{"formula": "In7N2P5", "sg": "R3m", "xc": "r²SCAN", "volume [Å³/atom]": 22.7}
{"formula": "Cs2NaZnF6", "sg": "Fm-3m", "case": "under 4 GPa pressure", "xc": "SevenNet-l3i5 (machine-learned potential)", "volume [Å³/atom]": 15.9}
{"formula": "K2CuIrH6", "sg": "P-3m1", "case": "+0.5% isotropic strain within the (0001) plane", "xc": "HSE", "volume [Å³/atom]": 14.4}
{"formula": "Ga2S5", "sg": "C2/m", "xc": "HSE06+D3(BJ)", "volume [Å³/atom]": 20.3}
{"formula": "BeCuInSe3", "sg": "Cm", "xc": "r²SCAN", "volume [Å³/atom]": 21.9}
{"formula": "HfSnGe2O8", "sg": "Imm2", "xc": "PET-MAD-S 1.6 (machine-learned potential)", "volume [Å³/atom]": 10.8}
{"formula": "LiAgIn2Se2S2", "sg": "C2", "xc": "HSE12s", "volume [Å³/atom]": 25.4}
{"formula": "half-Heusler ZrIrSb", "xc": "WC", "volume [Å³/atom]": 20.9}
{"formula": "InB4NAs4", "sg": "R3m", "xc": "vdW-DF2", "volume [Å³/atom]": 15.4}
{"formula": "elpasolite K2LiInF6", "xc": "GGA-PBEsol", "volume [Å³/atom]": 13.9}
{"formula": "ordered HgSe0.25S0.75", "sg": "P-43m", "xc": "GGA-PBEsol", "volume [Å³/atom]": 26.4}
{"formula": "trigonal BaSi2", "sg": "P-3m1", "observed": "volume = 25.20 Å³/atom (diffraction)", "xc": "r²SCAN+D3(BJ)", "volume [Å³/atom]": 25.3}
{"formula": "Au2AgGa2", "sg": "P-3m1", "xc": "HSE", "remark": "doubtful: it relaxed to a cell whose proportions differ from the given one's by over 8%", "volume [Å³/atom]": 19.0}
{"formula": "Li2KI3", "sg": "P-4m2", "case": "under 4 GPa pressure", "xc": "PBEsol+D3(BJ)", "volume [Å³/atom]": 27.5}
{"formula": "Nb4Co3Ir", "sg": "I4/mmm", "xc": "r²SCAN", "volume [Å³/atom]": 14.5}
{"formula": "WCuNi2", "sg": "I-4m2", "xc": "MACE-MPA-0 (machine-learned potential)", "volume [Å³/atom]": 12.2}
{"formula": "MgTiCu2", "sg": "Fm-3m", "xc": "DFT-LDA", "volume [Å³/atom]": 13.6}
{"formula": "MgSc3Co2", "sg": "P4/mmm", "xc": "HISS", "volume [Å³/atom]": 19.1}
{"formula": "NaAuAl2Se4", "sg": "I-4", "xc": "PBEsol+D4", "volume [Å³/atom]": 24.4}
{"formula": "TiSnS4", "sg": "P3m1", "case": "-3% isotropic strain within the (0001) plane", "xc": "rVV10", "volume [Å³/atom]": 21.0}
{"formula": "Sn3SeTe2", "sg": "C2/c", "xc": "GGA-PBEsol", "volume [Å³/atom]": 29.5}
{"formula": "SrAg2GaSn", "sg": "C2", "xc": "r²SCAN+D3(BJ)-ATM", "volume [Å³/atom]": 23.2}
{"formula": "TiAl3-type VPt3", "case": "+2% isotropic strain within the (100) plane", "observed": "unstrained VPt3 (I4/mmm): volume = 14.36 Å³/atom (diffraction)", "xc": "BEEF-vdW", "volume [Å³/atom]": 15.4}
{"formula": "TaF4", "sg": "I4/mmm", "xc": "HSE06+D3(BJ)", "volume [Å³/atom]": 13.4}